First-principles data

CuHS (P2$_{1}$2$_{1}$2$_{1}$) by DFT-PBE => calculated energy gap 1.7 eV
Ba$_{3}$HgSn$_{2}$ (Pmn2$_{1}$) by hybrid DFT (HSE06) => calculated energy gap 0.4 eV
Cu$_{2}$GeTe$_{3}$ (Imm2) by hybrid DFT (HSE06) => calculated energy gap 0.0 eV
KTb$_{2}$NiO$_{5}$ (Pnma) by r2SCAN+U (remark: 4f levels left out) => calculated energy gap 0.7 eV
MgIn$_{2}$Se$_{4}$ (I-42m) by hybrid DFT (HSE06) => calculated energy gap 2.0 eV
AgTaS$_{3}$ (Pmn2$_{1}$) by DFT (r2SCAN) => calculated energy gap 0.1 eV
PrCuS2 (P21/c) by hybrid DFT (HSE06) (remark: 4f levels left out) => calculated energy gap 2.0 eV
double perovskite WCdBa2O6 by PBE0 => calculated energy gap 5.4 eV
Cs$_{2}$PbSnBi$_{2}$ (P3m1) by hybrid DFT (HSE06) => calculated energy gap 0.4 eV
AgSbS2 (Fd-3m) by hybrid DFT (HSE06) => calculated energy gap 0.9 eV; vs experiment: AgSbS2 (phase not stated): band gap = 1.73 eV
Tl4Au5Te4 (C2/m) by r2SCAN+rVV10 => calculated energy gap 0.0 eV
CaGdAgS$_{3}$ (C2/m) by r2SCAN+rVV10 => calculated energy gap 0.9 eV
MoSi$_{2}$O$_{5}$(AsO$_{4}$) (Ccc2) by hybrid DFT (HSE06) => calculated energy gap 3.0 eV
K$_{2}$AgBi (Cmcm) by DFT-PBE => calculated energy gap 0.7 eV
RbBr$_{3}$ (P4/mmm) by hybrid DFT (HSE06) => calculated energy gap 2.3 eV
elpasolite Cs$_{2}$NaScF$_{6}$ by hybrid DFT (HSE06) => calculated energy gap 9.4 eV
MgBeTe$_{2}$ (I-42d) by r2SCAN+rVV10 => calculated energy gap 2.5 eV
BiF$_{5}$ (C222$_{1}$) by hybrid DFT (HSE06) => calculated energy gap 4.1 eV
AcNbO$_{4}$ (I4$_{1}$/a) by DD-r2SCANH with spin-orbit coupling => calculated energy gap 7.1 eV
CdBrCl (P-3m1) by HSEsol => calculated energy gap 4.2 eV
Ti3Ni2Si (Fd-3m) by DFT (r2SCAN) => calculated energy gap 0.0 eV
Cs$_{2}$(PF$_{6}$)I (P312) by r2SCANh => calculated energy gap 5.0 eV
Cs2ThBr6 (Fm-3m) by an optimally tuned hybrid with spin-orbit coupling => calculated energy gap 6.8 eV
CsInSn2S6 (C2/m) by DFT-PBE => calculated energy gap 1.6 eV; vs experiment: CsInSn2S6 (trigonal): band gap = 2.47 eV
Li$_{2}$BiO$_{2}$I (Amm2) by hybrid DFT (HSE06) => calculated energy gap 2.6 eV
K2HgSnSe4 (I-42m) by hybrid DFT (HSE06) => calculated energy gap 2.4 eV; vs experiment: K2HgSnSe4 (tetragonal): band gap = 2.01 eV
SrPtIn$_{2}$ (Cmcm) by DFT-PBE => calculated energy gap 0.0 eV
BaZrS3 (Cmc21) by hybrid DFT (HSE06) => calculated energy gap 0.8 eV; vs experiment: BaZrS3 (orthorhombic perovskite, Pnma): band gap = 1.96 eV (single crystal, 80 K, photoluminescence)
Zr5Cd (P-62m) by DFT (r2SCAN) => calculated energy gap 0.0 eV
RbSnBi (P6$_{3}$mc), nonmagnetic calculation by DFT-PBE => calculated energy gap 0.1 eV
Li$_{3}$NiF$_{5}$ (P1) by r2SCAN+U => calculated energy gap 5.1 eV
Ag3AuTe2 (P-1) by hybrid DFT (HSE06) => calculated energy gap 0.5 eV; vs experiment: Ag3AuTe2 (cubic petzite, I4132): band gap = 0.58 eV (powder, 300 K, UV-Vis-NIR diffuse reflectance)